Pt56IrCo15 (P-31m) by r²SCAN => E_f -0.11 eV/atom
MnTh3Si5 (Imma), neutral Mn vacancy, Mn-rich conditions by r²SCAN => formation energy E_f 0.77 eV
U3Hf5C8 (C2/m), (001) surface by RPBE => adsorption energy of intact N2 (RPBE) -0.08 eV
NiNaAsO4 (R-3) by r2SCAN+U+rVV10 => E_f -1.61 eV/atom
Na2H3IO6 (R3) by HSE06 => calculated minimum vertical gap between the valence and conduction bands 5.09 eV
InPb5Cs6Br18 (P-1) by r2SCAN+rVV10 => magnetic moment 0.00 Bohr magnetons per atom
Na2TeO2F4 (P42/mnm) by r2SCAN+rVV10 => calculated E_gap 3.41 eV
neodymium hexaboride (Pm-3m), temperature: 1600 by PET-OMat corrected by r2SCAN, by classical dynamics => mean linear thermal expansion coefficient from 300 to 1600 K by molecular dynamics with a DFT-corrected potential 9.8 ppm/°C
VAl3O6 (R-3) by r2SCAN+U => average linear thermal expansivity at T = 300 K from a full QHA calculation with r2SCAN+U 5.8 ppm/°C, fraction of the positive contribution to thermal expansion canceled by modes with negative Grüneisen parameters at 300 K (r2SCAN+U) 0.00 %
CoMnSb (P4/nmm) by r²SCAN => E_f -0.17 eV/atom
Ba2O3 (Pbcn) by r²SCAN => mass density 5.72 g/cm3, cohesive energy 4.79 eV/atom
LiRbSe (P4/nmm) by HSE06 => calculated E_gap 3.37 eV
Lu16O23 (P1), neutral Lu vacancy, Lu-rich conditions by r²SCAN => formation energy E_f 4.61 eV
SiNF (P-3m1) by vdW-DF-cx => E_f -1.92 eV/atom
Zn2Au3PtIr4Ti8 (Cmmm) by r²SCAN => V/N 15.6 Å³ per atom
Zr32O9N27 (R-3m), (0001) surface, slab: large by r²SCAN => ΔE_H* (r2SCAN) 0.86 eV
tetraarsenic trisulfide (P213) by r2SCAN+rVV10 => E_f -0.11 eV/atom
Ti4Sr3Cs2O11F2 (Fmm2) by r2SCAN+rVV10 => E_f -3.34 eV/atom
ZrYP2 (P4/mmm) by r²SCAN => magnetic moment 0.00 Bohr magnetons per atom
Al3ZnCu2RhNi (R3m) by r²SCAN => mass density 7.15 g/cm3, cohesive energy 4.30 eV/atom, D(EF) 0.281 per eV per atom
barium zinc oxide (P3121) by PBEsol => V/N 16.4 Å³ per atom [experimental value: volume = 17.00 Å³/atom (diffraction)]
lanthanum oxide nitrate (P-62c) by HSE06 => calculated minimum vertical gap between the valence and conduction bands 3.27 eV, calculated band gap with SOC 3.13 eV
Sr2Ba2As3 (I213) by r²SCAN => V/N 32.7 Å³ per atom
SnSi2O6 (C2/c) by HSE06 => calculated minimum vertical gap between the valence and conduction bands 5.31 eV